Computed values

We ran LDA on Fe₃Al (Fm3̄m, No. 225) and found that its net spin moment is 1.50 μB/atom. Experiment gives it a saturation moment per atom of 1.3 μB.
We ran HISS on TiTa₂NbC₂ (Pm, No. 6) and found that its V/N is 13.5 Å³/atom.
We ran r²SCAN on CaZnSi (P6₃/mmc, No. 194) and found that its N(E) within ~0.2 eV of E_F is 0.205 states/eV per atom.
We ran PBE0-1/3 on InAl₃AsSb₃ (Cm, No. 8) (at 2 GPa) and found that its calculated energy gap is 2.17 eV.
We ran LC-ωPBE on YScGa₂N₄ (P4mm, No. 99) and found that its calculated energy gap is 6.34 eV.
We ran r²SCAN on KCuCl₂ (R3̄m, No. 166) (-1% biaxial strain in the (0001) plane) and found that its lowest zone-center optical phonon frequency (negative if imaginary) is 88.33 1/cm, its mean electronic dielectric constant ε_∞ is 2.263, its n_avg (long-wavelength limit, mean over directions) is 1.504 and its optical anisotropy Δn (n_e − n_o) is 0.126.
When ordered Mg₀.₂Zn₀.₈O (I4̄m2, No. 119) is calculated with GGA-PBEsol (remark: doubtful), the mean electronic dielectric constant ε_∞ is 4.664 and the n_avg (long-wavelength limit, mean over directions) is 2.160.
When elpasolite Cs₂NaYF₆ (Fm3̄m, No. 225) is calculated with HSE06@PBE, the calculated minimum direct band gap is 9.363 eV.
When Mg₃CdZn₂O₆ (P3m1, No. 156) is calculated with GGA-PBEsol, the m_h* (harmonic average over directions) is 0.785 m_e, the G_VRH is 34.88 GPa, the VRH Young's modulus is 95.52 GPa, the C11 is 174.2 GPa and the C12 is 99.28 GPa.
We ran DD-RSH-CAM on PbO (P63mc) and found that its calculated energy gap is 2.87 eV. In experiments on PbO (P4/nmm), the band gap is 1.94 eV (300 K, optical absorption).
We ran r²SCAN on Zr₂CuAs₄ (P4̄m2, No. 115) (+0.75% biaxial strain in the (001) plane) and found that its lattice strain Δd/d_0 of the (001) planes is -0.970 %.
When TaMoAs₂ (Imm2, No. 44) (+2% biaxial strain in the (100) plane, other dimensions held) is calculated with LDA, the calculated energy gap is 0.00 eV.
We ran PET-OMat-S (machine-learned potential) on HfTaNb (I4mm, No. 107) and found that its B_0 is 132 GPa.
We ran GGA-PBEsol on CaWS4 (I41/a) and found that its m_e* is 0.87 m_e.
We ran LDA on BaCa2P2 (P-3m1) and found that its calculated energy gap is 1.38 eV.
When RhTeS2 (C2/m) (+2.4% biaxial strain in the (001) plane, other dimensions held) is calculated with r²SCAN, the N(E) within ~0.2 eV of E_F is 0.315 states/eV per atom, the ⟨v_F⟩ is 5.789 10⁵ m/s, the E(ε) − E(0) is 15.01 meV per atom and the direction-averaged in-plane stress σ_ip (positive for tension) is 4.459 GPa.
When ordered AlP₀.₇₅As₀.₂₅ (P4̄m2, No. 115) (+2% biaxial strain in the (001) plane, other dimensions held) is calculated with rSCAN, the E(ε) − E(0) is 9.855 meV per atom and the direction-averaged in-plane stress σ_ip (positive for tension) is 3.636 GPa.
We ran r2SCAN+rVV10 on NaBaAgPbSe₄ (I4̄, No. 82) and found that its m_e* is 0.33 m_e.
When CdZn₄SeTe₄ (R3m, No. 160) is calculated with r²SCAN, the V/N is 28.6 Å³/atom.
We ran optB86b-vdW on HfZrTiSSe₅ (P1, No. 1) (remark: doubtful: it includes the strain energy of another functional's geometry) and found that its E_form is -1.34 eV atom⁻¹.
When HfPt₂S₆ (R3̄, No. 148) is calculated with DD-RSH-CAM, the calculated energy gap is 2.24 eV.
When BaIr2Ni (R3m) is calculated with MACE-MPA-0 (machine-learned potential) (remark: without LO-TO splitting), the highest-frequency Γ mode without LO–TO splitting is 172 1/cm.
When Ni2CuPb (I4/mmm) is calculated with LDA, the N(E) within ~0.2 eV of E_F is 0.614 states/eV per atom, the ⟨v_F⟩ is 4.854 10⁵ m/s, the G_VRH is 42.68 GPa, the VRH Young's modulus is 118.4 GPa, the C11 is 223.5 GPa and the C12 is 134.3 GPa.
We ran GGA-PBEsol on MgHfZn₆ (P4/mmm, No. 123) and found that its C33 is 102.0 GPa, its C44 is 50.88 GPa, its ν_VRH is 0.320, its aggregate compressional wave velocity V_P is 4.154 km/s, its aggregate shear-wave velocity V_S is 2.136 km/s and its elastic Debye temperature θ_D is 284.9 K.
We ran HSE on SrCu₂ (Fd3̄m, No. 227) and found that its calculated energy gap is 0.00 eV.
When InAl₅P₃Bi₃ (P3m1, No. 156) is calculated with r²SCAN, the ρ_calc is 5.024 g/cm³, the average nearest-neighbor distance ⟨d_NN⟩ is 2.512 angstrom, the a is 4.200 angstrom, the length of lattice vector c is 20.97 angstrom and the mean Bi-site bond distance (CN = 4) is 2.708 angstrom.
When Co₄Ni₅PtCu₂ (I4/mmm, No. 139) is calculated with PET-OMat-S (machine-learned potential), the E_form is -0.02 eV atom⁻¹.
When Si₂CGe (Pmm2, No. 25) is calculated with GGA-PBEsol, the ρ_calc is 3.804 g/cm³ and the average nearest-neighbor distance ⟨d_NN⟩ is 2.069 angstrom.
When CaMgPd₂Si₂ (P3̄m1, No. 164) (on the lattice of CaMgPd2Ga2) is calculated with r²SCAN, the c-axis resistivity scaling figure of merit (ρ_0λ) is 36.97 10⁻¹⁶ Ω m².
When Hf₂MoIn (P4/mmm, No. 123) is calculated with r²SCAN, the bulk resistivity × MFP, basal plane is 15.16 10⁻¹⁶ Ω m² and the c-axis resistivity scaling figure of merit (ρ_0λ) is 19.36 10⁻¹⁶ Ω m².
We ran HSE on RbCrTeS (Cm, No. 8) and found that its E_form is -0.92 eV atom⁻¹.
When Ga3BP3Sb (Amm2) is calculated with r²SCAN, the lowest zone-center optical phonon frequency (negative if imaginary) is 41.22 1/cm.